formula; space group; system; functional; remark; volume [Å³ per atom]; experiment
Ca2TiO4; I4/mmm; -; PBEsol+U; -; 12; -
CoAlSb; F-43m; -; DFT-HSE06; -; 16; -
AlB₃N₄; P-43m, No. 215; +3% uniaxial strain along [111]; GFN1-xTB (tight binding); -; 7; -
Mo₃S₃SeTe₂; Cm, No. 8; -; rVV10; -; 22; -
Al₂B₄Hf₃; R32, No. 155; +0.8% uniaxial strain along [1-100]; DFT-r2SCAN; -; 12; -
lutetium(III) telluride; P2₁/m, No. 11; -; DFT-r2SCAN; -; 34; -
arsenic dioxide; Im-3m, No. 229; -; r2SCAN+D3(BJ)-ATM; -; 11; AsO2 (Pnma): volume 13.63 Å³/atom (diffraction)
GaIn₂O₆Y; P-6m2, No. 187; -; DFT-r2SCAN; -; 13; -
KInP2S6; Imm2; -; DFT-r2SCAN; -; 26; -
MoAl2Cu; P4/mmm; -; EAM (force field); doubtful: it relaxed to a cell whose proportions differ from the given one's by over 8%; 16; -
CdK₂S₄Si; C2, No. 5; -; DFT-HSE06; -; 27; -
SnTi₂; P6₃/mmc, No. 194; at 12 GPa; PET-MAD-S 1.6 (machine-learned potential); -; 17; SnTi2 (P63/mmc) at ambient pressure: volume 17.81 Å³/atom (diffraction)
3C-silicon carbide; -; +4.5% biaxial strain in the (111) plane; MEAM (force field); -; 11; unstrained SiC (F-43m): volume 10.35 Å³/atom (diffraction)
As₂Fe₂Rb; I4/mmm, No. 139; -; DFT-r2SCAN; -; 20; -
Mo2P3; P-6m2; +1.5% biaxial strain in the (0001) plane; DFT (LDA); -; 15; -
CoNi₅; Cmmm, No. 65; -; EAM (force field); -; 11; -
C₆N₆O₃; P6₃/m, No. 176; at 4 GPa; MACE-MPA-0+D3(BJ) (machine-learned potential); -; 12; -
alpha-calcium fluoride; -; -1.5% uniaxial strain along [110]; WC; -; 13; unstrained CaF2 (Fm-3m): volume 13.58 Å³/atom (diffraction)
Hf3In; Pm-3n; -; PET-OMAD-S (machine-learned potential); -; 21; -
gold(III) bromide; P-1, No. 2; at 4.5 GPa; rVV10; -; 26; AuBr3 (P21/c) at ambient pressure: volume 30.66 Å³/atom (diffraction)
As₂In₃P; Pmm2, No. 25; -; DFT-PBEsol; -; 27; -
Cu4Zn2Si2Se5S3; P1; -; DFT-PBEsol; -; 19; -
TiNbVBi; I4/mmm; -; PET-OMAD-S (machine-learned potential); -; 18; -
Al₇As₅Sb₂; R3m, No. 160; at 3 GPa; DFT-r2SCAN; -; 24; -
AgO₅Se₂; C2/c, No. 15; -; rVV10; -; 15; -
AlB2-type ScB2; P6/mmm; -; r2SCAN+D3(BJ); -; 10; volume 10.08 Å³/atom (diffraction)
Ge₆S₂Se₃Te; P2/m, No. 10; -; r2SCAN+rVV10; -; 22; -
HfZrGe2As2; P4mm; -; DFT-PBEsol; -; 18; -
AsB₃N₂; I-4m2, No. 119; -3.6% uniaxial strain along [001]; DFT-r2SCAN; -; 8; -
Cd₃GaIn₂P₃Se₃; Cm, No. 8; at 1 GPa; DFT-HSE06; -; 26; -
ordered Zn₀.₂₅Hg₀.₇₅S; Amm2, No. 38; -; PET-OMAD-S (machine-learned potential); -; 25; -
BPTa₂; P6₃/mmc, No. 194; -; AM05; -; 14; -